{"compound": "Ru₂Ni₂Cu₃", "space_group": "R3m", "method": "PBEsol", "DOS within ~0.2 eV of EF [states/eV per atom]": 1.022}
{"compound": "Ga₈P₇As", "space_group": "P1", "method": "HSE06", "calculated maximum gap around the Fermi energy [eV]": 2.188, "calculated ε(lowest unoccupied) − ε(highest occupied) [eV]": 2.188}
{"compound": "super-Cmcm InSb", "system": "hafnium at the indium position (HfIn) (site 1 of 2), on 1 of 12 sublattice sites", "method": "OFR2", "DOS within ~0.4 eV of EF [states/eV per atom]": 0.367}
{"compound": "Ru₂CuAl₃", "space_group": "P4/mmm", "method": "r2SCAN", "DOS within ~0.2 eV of EF [states/eV per atom]": 0.315}
{"compound": "ZrIr₂Cu", "space_group": "P4/mmm", "system": "gold at the iridium position (AuIr), dopant: Au, 25%", "method": "r2SCAN", "lattice constant c [angstrom]": 3.744, "avg. dopant–NN distance (12 neighbors) [angstrom]": 2.800, "atomic volume change ΔΩ/Ω0 [%]": 2.780}
{"compound": "Pt2NiAgAl6", "space_group": "P3m1", "system": "(11-20) surface, 8.4 Å film", "method": "HSE06", "remark": "doubtful: it includes the strain energy of another functional's geometry", "specific surface energy [J/m2]": 1.43}
{"compound": "Hf₇ZrC₂N₂", "space_group": "C2", "method": "OFR2", "DOS within ~0.4 eV of EF [states/eV per atom]": 0.443}
{"compound": "Cr2B", "space_group": "I4/mcm", "system": "Te substituting for B, 1 in 8", "method": "r2SCAN", "remark": "doubtful", "substitution energy [eV]": 6.87}
{"compound": "HgPo", "space_group": "Fm-3m", "method": "r2SCAN", "volume per atom [Å³ per atom]": 30.5, "experiment": "volume 30.52 Å³/atom (diffraction)"}
{"compound": "Ti3Al7", "space_group": "C2/m", "system": "(110) surface, 7.5 Å film", "method": "PBEsol", "specific surface energy [J/m2]": 1.89}
{"compound": "LiAgAl₂S₄", "space_group": "I-42m", "system": "neutral sulfur monovacancy (VS), 40-atom supercell, referenced to the pure elements", "method": "MACE-MPA-0 (machine-learned potential)", "formation energy [eV]": 3.06}
{"compound": "Ga₆Sn", "space_group": "P4/nbm", "system": "(1 0 1) facet, 11.8 Å slab", "method": "HSE06", "remark": "doubtful", "DOS within ~0.2 eV of EF [states/eV per atom]": 0.321}
{"compound": "Cs₅Hg₁₉", "space_group": "I4/m", "system": "indium at the mercury position (InHg) (4-fold site), on 1 of 19 sublattice sites", "method": "r2SCAN+SOC", "remark": "doubtful: it includes the strain energy of another functional's geometry", "substitution energy [eV]": 0.38}
{"compound": "Fe₇Co₅Ni₂", "space_group": "P4/mmm", "method": "LDA (VWN)", "DOS within ~0.4 eV of EF [states/eV per atom]": 1.153, "spin polarization ratio near the Fermi energy [%]": -71.95, "largest on-site spin moment [μB]": 2.699}
{"compound": "AlBP2", "space_group": "Pmn21", "system": "(100) surface, 5.2 Å film", "method": "HSE06+BSE", "ground-state direct-exciton binding energy [eV]": 0.678}
{"compound": "DyCuSb2", "space_group": "P4/nmm", "method": "PBEsol", "volume per atom [Å³ per atom]": 21.9}
{"compound": "Pb₄S₂SeTe", "space_group": "P4mm", "system": "iodine at the tellurium position (ITe), on 1 of 4 sublattice sites", "method": "HSE06", "calculated maximum gap around the Fermi energy [eV]": 0.878, "calculated ε(lowest unoccupied) − ε(highest occupied) [eV]": 0.000}
{"compound": "Pt₇Ni", "space_group": "Fm-3m", "system": "silver at the nickel position (AgNi), on 1 of 4 sublattice sites", "method": "MACE-MPA-0 (machine-learned potential)", "substitution energy [eV]": 0.17}
{"compound": "AlB7N4P4", "space_group": "Cm", "system": "sheet, 1 layer", "method": "r2SCAN+D3(BJ)", "remark": "doubtful", "cleavage energy [J/m2]": 0.45}
{"compound": "Au3In2Sn", "space_group": "P21/m", "system": "(010) surface, 5.8 Å film", "method": "PBEsol", "mean NN distance [angstrom]": 2.728, "extent of the slab's atomic coordinates along the surface normal [angstrom]": 3.965, "shortest nearest-neighbor distance [angstrom]": 2.695}
{"compound": "YbNi₂P₂", "space_group": "I4/mmm", "system": "(1 0 0) facet, 7.7 Å slab", "method": "r2SCAN+rVV10", "electron work function [eV]": 4.03}
{"compound": "MgY₂Se₃", "system": "(001)-oriented slab, ~9 Å thick, indexed on the ordered crystal's axes, outermost Y replaced by Dy", "method": "r2SCAN", "electron work function [eV]": 1.97}
{"compound": "YScHf₂P₄", "space_group": "P2/m", "system": "neutral scandium monovacancy (VSc), 32-atom supercell, referenced to the pure elements", "method": "r2SCAN", "formation energy [eV]": 3.58}
{"compound": "BaMgAuAg", "space_group": "R3m", "system": "(11-20) facet, 9.5 Å slab", "method": "optB86b-vdW", "DOS within ~0.2 eV of EF [states/eV per atom]": 0.546}